1. Pb2ZrTiO6 (Amm2), -0.75% biaxial strain in the (001) plane: PBE (remark: doubtful) effective mass of electrons 0.34 mₑ
2. YNb (Cm), -3% uniaxial strain along [100], other dimensions held: PBE calculated VBM–CBM gap 0.00 eV
3. wurtzite CdTe: HSE06@PBE calculated VBM–CBM gap 1.48 eV [lab value: CdTe (hexagonal, P63mc): optical gap 1.41 eV (SILAR-grown polycrystalline film, 272 nm thick, grain size about 22 nm)]
4. RbTaO3 (Pm-3m): PBE ΔE relative to Amm2 4.17 meV atom⁻¹
5. γ-AlHO2 (#36), under biaxial strain of +1.6% in the (010) plane: SevenNet-0+D3(BJ) (machine-learned potential) atomic volume 8.1 Å³ per atom [lab value: unstrained AlHO2 (Cmc21): volume 8.16 Å³/atom (diffraction)]
6. chalcopyrite CuGaSe2 (I-42d), +3% uniaxial strain along [110], other dimensions held: PBEsol ⟨d_NN⟩ 2.414 Å, shortest Se–neighbor distance in the first coordination shell 2.402 Å, first-shell Se bond distance (max.) 2.465 Å
7. InN4Sc2Y (#139): PBE C33 303.9 GPa, C44 122.9 GPa, polycrystalline Poisson's ratio ν (Hill average) 0.233, longitudinal sound speed in the polycrystalline material 7.582 km/s, transverse wave speed c_T in a polycrystalline solid 4.472 km/s, θ_D from the mean sound velocity 630.7 K
8. HfO8Si2Sn (#47): LDA hole effective mass m_h* harmonically averaged over directions 1.421 mₑ
9. SrSc2NbO6 (R32), at 6 GPa: PBEsol atomic volume 12.0 Å³ per atom
10. Ni3Sn3Sb (Cm), +1% biaxial strain in the (100) plane: PBE atomic volume 18.6 Å³ per atom
11. Fe3Zn (#225), at 5 GPa: SevenNet-0 (machine-learned potential) atomic volume 11.6 Å³ per atom
12. B4Ge (#166): LDA (remark: doubtful) electronic DOS in a window of about ±0.4 eV centered on the Fermi energy 0.046 states/eV per atom
13. L12 LaPb3 (Pm-3m): PET-OMat-S (machine-learned potential) atomic volume 30.9 Å³ per atom [lab value: volume 29.52 Å³/atom (diffraction)]
14. MoSi2-type FeAl2 (I4/mmm): PBEsol min. optical phonon freq. at Γ (imag. as negative) 266.5 cm-1
15. Li5CdAg6Sn4 (Fmm2), -1% uniaxial strain along [001]: PW91 electronic DOS in a window of about ±0.4 eV centered on the Fermi energy 0.273 states/eV per atom
16. galena (PbS), +1.2% [111] uniaxial strain: PBE lattice parameter along the a axis 6.016 Å, mass density 7.300 g/cm3, ⟨d_NN⟩ 3.008 Å, shortest S–neighbor distance in the first coordination shell 3.008 Å, first-shell S bond distance (max.) 3.008 Å, mean transverse normal strain -0.392 % [lab value: unstrained PbS (Fm-3m): a = 5.94 Å (295 K, synchrotron X-ray powder diffraction); unstrained PbS (galena, Fm-3m): density 7.6 g/cm³]
17. Sn3GeSi2N8 (Pm), +1.6% biaxial strain in the (010) plane: PBE+D3(BJ) (remark: doubtful) hole effective mass m_h* harmonically averaged over directions 1.949 mₑ
18. HfSiC2 (P63mc): PBEsol hole effective mass m_h* harmonically averaged over directions 0.376 mₑ, modulus of rigidity (Hill average) 56.36 GPa, VRH Young's modulus 152.6 GPa, C11 291.3 GPa, C12 101.4 GPa
19. ordered Si0.5Ge0.5 (#44): GFN1-xTB (tight binding) atomic volume 23.1 Å³ per atom
20. Ni2PtSi4Ti (#6), under biaxial strain of -0.8% in the (001) plane: r2SCAN electronic DOS in a window of about ±0.2 eV centered on the Fermi energy 0.295 states/eV per atom
21. ordered In0.5Al0.5As0.5P0.5 (#25), under biaxial strain of -1% in the (001) plane: PBEsol effective mass of electrons 0.30 mₑ
22. ordered PbHf0.5Ti0.5O3 (#87), under biaxial strain of +1.6% in the (001) plane: PBEsol total energy per atom referenced to zero strain 5.675 meV atom⁻¹, half-trace of the in-plane stress tensor (compression negative) 4.649 GPa
23. SSeV (#164): MACE-MPA-0 (machine-learned potential) (remark: doubtful: it includes the strain energy of another functional's geometry) enthalpy of formation -0.75 eV/atom
24. K3OS2 (#143): PBE atomic volume 27.2 Å³ per atom
25. Ba2NdIn (Fm-3m): r2SCAN electronic DOS in a window of about ±0.2 eV centered on the Fermi energy 2.007 states/eV per atom, ⟨v_F⟩ 1.181 10⁵ m/s, spin polarisation of the electronic states near the Fermi level 77.47 %, largest on-site spin moment 3.383 Bohr magnetons
26. O2PbRuS (#123): MACE-MPA-0 (machine-learned potential) enthalpy of formation -0.59 eV/atom
27. LaLuTe6 (#38), +2.4% [100] uniaxial strain: revTPSS electronic DOS in a window of about ±0.2 eV centered on the Fermi energy 0.243 states/eV per atom
28. Al5As2N2P (#160), -1.6% [0001] uniaxial strain: PBE lattice parameter along the a axis 3.657 Å, unit-cell parameter c 44.72 Å, mass density 3.307 g/cm3, ⟨d_NN⟩ 2.133 Å, shortest As–neighbor distance in the first coordination shell 2.347 Å, first-shell As bond distance (max.) 2.424 Å
29. Ba3N4O9Si6 (#143), under biaxial strain of -3% in the (0001) plane: SevenNet-l3i5 (machine-learned potential) atomic volume 14.1 Å³ per atom
30. Hf2N4Si (#227): r2SCAN atomic volume 11.5 Å³ per atom
31. tetragonal S2Si (#122), under biaxial strain of -1.5% in the (001) plane: GW (G0W0@PBE) calculated VBM–CBM gap 3.97 eV
32. CsFLaN (#160), -3% [11-20] uniaxial strain: CHGNet 0.3.0 (machine-learned potential) total energy per atom referenced to zero strain 4.125 meV atom⁻¹, uniaxial stress (tension positive) -2.150 GPa